Computed values

[r2SCAN+rVV10] WMo₃S₈ in Pmm2, No. 25: theoretical largest spacing between adjacent energy levels near the Fermi level = 1.006 eV, theoretical energy gap between occupied and unoccupied states = 1.006 eV
[PBE+D3(BJ)] WMoO₄ in P-6m2, No. 187, neutral interstitial W, 24-site supercell (remark: doubtful: the moment doesn't fit the electron count, so bands are partly filled on this k-mesh): theoretical largest spacing between adjacent energy levels near the Fermi level = 0.344 eV, theoretical energy gap between occupied and unoccupied states = 0.000 eV
[B3LYP] half-Heusler YNiSb: theoretical largest spacing between adjacent energy levels near the Fermi level = 0.979 eV, theoretical energy gap between occupied and unoccupied states = 0.979 eV
[r2SCAN meta-GGA] GaAl₂N₃ in P2, No. 3, substitutional C on the N site (next to 2 Al and 2 Ga), 1/12 substitution: theoretical largest spacing between adjacent energy levels near the Fermi level = 3.038 eV, theoretical energy gap between occupied and unoccupied states = 0.000 eV; vs lab value: GaAl2N3 (alloy, P63mc): band gap 4.87 eV (film, optical transmittance and reflectance)
[DFT (PBE)] WS₂ in P6₃/mmc, No. 194, neutral S monovacancy, 24-site supercell: theoretical largest spacing between adjacent energy levels near the Fermi level = 0.397 eV, theoretical energy gap between occupied and unoccupied states = 0.397 eV; vs lab value: undoped WS2 (P63/mmc): band gap 1.4 eV (indirect, bulk)
[HSE06 hybrid DFT] Ga₃AlN₄ in P3m1, No. 156, neutral N monovacancy (site 2 of 4), +3% biaxial strain in the (0001) plane, 32-atom supercell: theoretical largest spacing between adjacent energy levels near the Fermi level = 1.914 eV, theoretical energy gap between occupied and unoccupied states = 0.000 eV; vs lab value: Ga3AlN4 (alloy, P63mc): band gap 3.95 eV (film, 106 nm, 300 K, spectroscopic ellipsometry)
[DFT-LDA] MnHfO3 in R3c, neutral O vacancy, 40-atom cell: theoretical largest spacing between adjacent energy levels near the Fermi level = 0.531 eV, theoretical energy gap between occupied and unoccupied states = 0.531 eV
[GFN1-xTB (tight binding)] Ge₂Si₅ in C2/m, No. 12: theoretical largest spacing between adjacent energy levels near the Fermi level = 0.473 eV, theoretical energy gap between occupied and unoccupied states = 0.473 eV
[r2SCAN meta-GGA] Mg₂Cd₃Te₅ in Cm, No. 8: theoretical largest spacing between adjacent energy levels near the Fermi level = 1.591 eV, theoretical energy gap between occupied and unoccupied states = 1.591 eV; vs lab value: Cd0.6Mg0.4Te (alloy, F-43m): band gap 2.35 eV (film, 5 K)
[PBE+D3] GaAs in I-4m2, No. 119, substitutional Sn on the As site, -3% (001) epitaxial strain, dopant fraction 1/16: theoretical largest spacing between adjacent energy levels near the Fermi level = 0.217 eV, theoretical energy gap between occupied and unoccupied states = 0.000 eV; vs lab value: undoped GaAs (sphalerite, F-43m): band gap 1.43 eV (at Γ)
[DFT (PBE)] Cd2SSe in P3m1, Cl substituting for S, 1 in 9: theoretical largest spacing between adjacent energy levels near the Fermi level = 0.596 eV, theoretical energy gap between occupied and unoccupied states = 0.000 eV
[HSEsol] CdHfO₃ in Cm, No. 8, neutral Hf monovacancy (7-fold site), 30-site supercell: theoretical largest spacing between adjacent energy levels near the Fermi level = 1.693 eV, theoretical energy gap between occupied and unoccupied states = 0.791 eV, total spin moment ms of the cell = 2 μB, largest single-site spin moment (m_max) = 0.621 μB
[r2SCAN meta-GGA] MgInAlO₄ in R3m, No. 160, substitutional Ge on the Al site, 1/4 substitution: theoretical largest spacing between adjacent energy levels near the Fermi level = 2.780 eV, theoretical energy gap between occupied and unoccupied states = 0.000 eV
[HSE03] Ga2SeS in P-6m2: theoretical largest spacing between adjacent energy levels near the Fermi level = 1.896 eV, theoretical energy gap between occupied and unoccupied states = 1.896 eV
[PBE0@PBE] SiO₂ in P1, No. 1, neutral F in an interstitial position, 24-site supercell: theoretical largest spacing between adjacent energy levels near the Fermi level = 4.175 eV, theoretical energy gap between occupied and unoccupied states = 3.998 eV, total spin moment ms of the cell = 1 μB, largest single-site spin moment (m_max) = 0.472 μB; vs lab value: undoped SiO2 (phase not stated): band gap 8.8 eV
[PBE+D3] InGaP₂ in P3m1, No. 156: theoretical largest spacing between adjacent energy levels near the Fermi level = 0.754 eV, theoretical energy gap between occupied and unoccupied states = 0.754 eV; vs lab value: InGaP2 (phase not stated): band gap 1.83 eV (p-type)
[r2SCAN meta-GGA] half-Heusler HfNiSn in F-43m, Sb substituting for Sn, 1 in 8: theoretical largest spacing between adjacent energy levels near the Fermi level = 0.492 eV, theoretical energy gap between occupied and unoccupied states = 0.000 eV; vs lab value: HfNiSn (F-43m): band gap 0.49 eV (roughly, above 200 K, from the activation of conduction, on a single crystal)
[r2SCAN meta-GGA] β-Ga₂O₃, substitutional N on the O site (site 3 of 3), 1/18 substitution: theoretical largest spacing between adjacent energy levels near the Fermi level = 2.126 eV, theoretical energy gap between occupied and unoccupied states = 2.126 eV; vs lab value: undoped Ga2O3 (C2/m): band gap 4.9 eV (direct)
[DFT (PBE)] ScBi₂AlO₆ in R3, No. 146, substitutional Sn on the Bi site (site 1 of 2), 1/6 substitution (remark: doubtful): theoretical largest spacing between adjacent energy levels near the Fermi level = 1.294 eV
[DFT (PBE)] Ba4Ti2PtO10 in Cmce, Nb substituting for Ti, 1 in 4: theoretical largest spacing between adjacent energy levels near the Fermi level = 1.146 eV, theoretical energy gap between occupied and unoccupied states = 0.501 eV
[PBE0] Mg2CdZnTe4 in Cm, neutral Te vacancy (next to 3 Mg and 1 Zn), 32-atom cell: theoretical largest spacing between adjacent energy levels near the Fermi level = 2.605 eV, theoretical energy gap between occupied and unoccupied states = 2.605 eV
[HSE06@PBE] BaNCSCl in P2₁/m, No. 11, substitutional As on the C site, 12.5% As doping (remark: doubtful): theoretical largest spacing between adjacent energy levels near the Fermi level = 1.903 eV
[HSE06 hybrid DFT] MgZnTe₂ in P-4m2, No. 115, substitutional Cd on the Zn site, 1/8 substitution: theoretical largest spacing between adjacent energy levels near the Fermi level = 2.464 eV, theoretical energy gap between occupied and unoccupied states = 2.464 eV
[PW91] HgZnSeTe in R3m, In substituting for Zn, 1 in 7 (remark: doubtful: the moment doesn't fit the electron count, so bands are partly filled on this k-mesh): theoretical largest spacing between adjacent energy levels near the Fermi level = 0.465 eV, theoretical energy gap between occupied and unoccupied states = 0.000 eV